Cd₃PbSeTe₃ (No. 160) by DFT-PBEsol -> volume 35 Å³/atom
Au₂Nb₃ (No. 139), [001] axis strained by +3%, remaining dimensions unchanged by OFR2 -> calculated band gap 0.0 eV
Au₄CaIn₂ (No. 139) by DFT-HSE06 -> density of states within about 0.2 eV of the Fermi level 0.247 states/eV per atom
Hf3Ga2 (P4/mbm) by DFT-r2SCAN -> density 11.73 g/cm³, mean distance to the nearest neighbour 2.682 Å, lattice constant a 7.226 Å, lattice constant c 3.660 Å, mean distance from the Ga site to its first shell of neighbours 2.529 Å
ordered Cd₂PdGa₀.₅Al₀.₅ (No. 187), (0001) plane strained biaxially by +1.2% by r²SCAN-L -> density of states within about 0.2 eV of the Fermi level 0.245 states/eV per atom, mean in-plane stress, positive in tension 2.266 GPa
AsCu₃ (No. 221) by DFT-HSE06 (remark: doubtful: it includes the strain energy of another functional's geometry) -> energy of formation 0.0 eV/atom; vs experimental value: AsCu3 (phase not stated): formation enthalpy -2.8 kcal/mol (298 K)
CdMgSe₃Zn (No. 44) by PBEsol+D3(BJ) -> energy of formation -0.7 eV/atom
C₄Cu₄Lu₃Y (No. 25) by r²SCAN+D3(BJ) -> volume 15 Å³/atom
ordered Ta₀.₅Nb₀.₅N (No. 156) by DFT-PBEsol -> calculated band gap 0.0 eV
TaCoSe5 (Cmcm), +2.25% uniaxial strain along [100] by rVV10 -> calculated band gap 0.0 eV
Br₂Cl₂LiTl (No. 8) by r²SCAN+D3(BJ) -> volume 26 Å³/atom
Pb₂Se₃ (No. 167) by r²SCAN+rVV10 -> lattice constant a 7.309 Å, lattice constant c 19.75 Å, density 7.104 g/cm³, mean distance to the nearest neighbour 2.869 Å, shortest distance from Se to its first shell of neighbours 2.869 Å, longest distance from Se to its first shell of neighbours 2.975 Å
Zr4C (Pm-3m) by DFT-PBEsol -> bulk modulus 135 GPa
VNi5Cu2 (I4/mmm) by DFT-PBEsol -> energy of formation -0.1 eV/atom
Cu₃In₂Pd₃SbSn (No. 6), (001) plane strained biaxially by +0.5% by DFT-r2SCAN (remark: doubtful) -> energy relative to the unstrained cell 0.413 meV/atom
SiO2 (Fd-3m), +4.5% uniaxial strain along [111] by Tersoff (force field) -> volume 18 Å³/atom; vs experimental value: unstrained SiO2 (Fd-3m): volume 15.04 Å³/atom (diffraction)